Computed values

[DFT (r2SCAN)] Bi2(TeO4)(TeO3)2 (space group No. 15), (100) slab: surface energy = 0.44 J/m²
[r2SCAN+D4] LaAsTe (space group Pnma): energy of formation = -1.52 eV per atom
[r2SCAN+U] MnWO4 (space group P2/c): largest atomic moment = 4.18 μB, magnetisation = 0.00 T, lead of parallel spins over the best other order = -6 meV per magnetic atom [experimental value: ordered moment 4.6 μB (for Mn, at a low temperature, by neutron powder diffraction, on a polycrystal)]
[DFT (r2SCAN)] Nb5Ge3 (space group No. 140), (411) slab: surface energy = 2.15 J/m²
[DFT (r2SCAN)] Zr2Si (space group No. 140), (211) slab: surface energy = 2.07 J/m²
[DFT (r2SCAN)] TiTa2C3 (space group Immm): net moment = 0.00 μB per atom
[hybrid DFT (HSE06)] Mg3Nb6O11 (space group No. 164): net moment = 0.00 μB per atom
[DFT (r2SCAN)] Ti3Ni4As4 (space group Immm), (110) surface: work function = 3.83 eV
[DFT (r2SCAN)] Sm2Co2Ga (space group No. 71) (remark: 4f moments left out): largest atomic moment = 1.54 μB, magnetisation = 0.29 T, size of the spin polarisation at Fermi level = 6 %, lead of parallel spins over the best other order = 35 meV per magnetic atom
[DFT (r2SCAN)] GaTi3N2 (space group P63/mmc), (10-11) surface: surface energy = 1.89 J/m²
[DFT (r2SCAN)] Mo2FeB2 (space group P4/mbm), (201) surface: surface energy = 2.97 J/m²
[r2SCAN+rVV10] Ag2I3Br (space group P21/m): volume = 32.6 Å³ per atom
[DFT (r2SCAN)] Sr3PN (space group Pm-3m), (110) surface: surface energy = 0.55 J/m²
[HSE06, with r2SCAN's spin-orbit correction] Cd3Te2S (space group No. 156): calculated band gap in the cell = 0.73 eV
[DFT (r2SCAN)] NaGe3P3 (space group No. 26): shear modulus = 20 GPa, Young's modulus = 50 GPa
[DFT (r2SCAN)] YNi4Ga6 (space group No. 187): energy of formation = -0.47 eV per atom
[DFT (r2SCAN)] BaMg2RhH8 (space group P-3m1): bulk modulus = 50 GPa
[PBEsol+DMFT at 600 K, paramagnetic] CoAs2O6 (space group No. 162): largest instantaneous local moment along one axis by DMFT = 2.91 μB, paramagnet's largest lasting local moment along one axis by DMFT = 2.89 μB, gap of the paramagnet by DMFT = 2.8 eV
[DFT (r2SCAN)] RbKSiO3 (space group Ama2): bulk modulus = 51 GPa
[r2SCAN+rVV10] As16S17 (space group P1), (10-1) surface: surface energy = 0.16 J/m²
[r2SCAN+U] MgNi4O8 (space group R-3m), (02-21) surface: surface energy = 1.44 J/m²
[DFT (r2SCAN)] K12Au5Bi (space group Immm): volume = 39.8 Å³ per atom
[DFT (r2SCAN)] Ag5Hg4P8Cl5 (space group No. 12): density = 6.00 g/cm³, energy above competing phases = -20 meV/atom, cohesive energy = 2.64 eV/atom
[derived from diffusion Monte Carlo on cohesion (with LDA's fixed nodes) and from the RPA on formation and cohesion (on r2SCAN's orbitals)] Mg5Te4Se (space group No. 139): shortfall of the RPA's cohesive energy = 0.16 eV per atom